{"compound": "Ba3Lu4O9", "space_group": "R3", "experiment": "band gap = 5.64 eV (powder, diffuse reflectance)", "method": "DFT-HSE06", "calculated energy band gap [eV]": 5.0}